Calculated properties

compound  space group  system  lab value  method  remark  calculated lowest direct band-gap energy E_dir [eV]
Pb3S2Se  #139  under biaxial strain of +0.5% in the (001) plane  -  HSE06@PBE  -  0.571
greenockite (cadmium sulfide)  -  -  band gap = 2.42 eV (hexagonal)  GW (G0W0@PBE)  -  2.039
MgB2TiO6  R-3  -  -  GW (G0W0@PBE)  -  5.092
SnHfS4  #12  -2.4% [001] uniaxial strain  -  PBE+D3(BJ)  doubtful: the gap is so narrow that the bands may be crossed or inverted  0.616
lead metatantalate  #146  -  -  HSE06@PBE  -  4.929
In4P2AsSb  #115  at 6 GPa  -  HSE  -  0.870
NbLaSe4  #88  (001) in-plane biaxial strain of -3%, no out-of-plane cell relaxation  -  optB88-vdW  -  0.680
ordered Bi2S1.5Te1.5  -  free-standing 2D crystal  -  HSE  -  1.255
GaNbC2  P63mc  -  -  HSE06@PBE  -  1.761
SnSi2O6  #21  under biaxial strain of -1.5% in the (100) plane  -  HSE06@PBE  -  5.098
quartz (silica)  #152  under biaxial strain of +1% in the (11-20) plane  unstrained SiO2 (P42/mnm): optical gap = 8.75 eV (single crystal, 290 K, optical absorption threshold)  GGA-PBE  -  5.979
TaNb3N4  C2  +1.5% shear strain between [100] and [001]  -  GGA-PBE  -  0.585
SnGePCl  -  free-standing 2D crystal, +2.25% equibiaxial in-plane strain  -  rev-vdW-DF2  -  1.306
wurtzite BeO  P63mc  -3% uniaxial strain along [0001]  unstrained BeO (P63mc): band gap = 10.6 eV  TPSS  -  7.803
Na5PF2  #123  -  -  rSCAN  doubtful: the gap is so narrow that the bands may be crossed or inverted  0.143
ordered Hf0.25Zr0.75O2  #121  -  -  GGA-PBEsol  -  4.155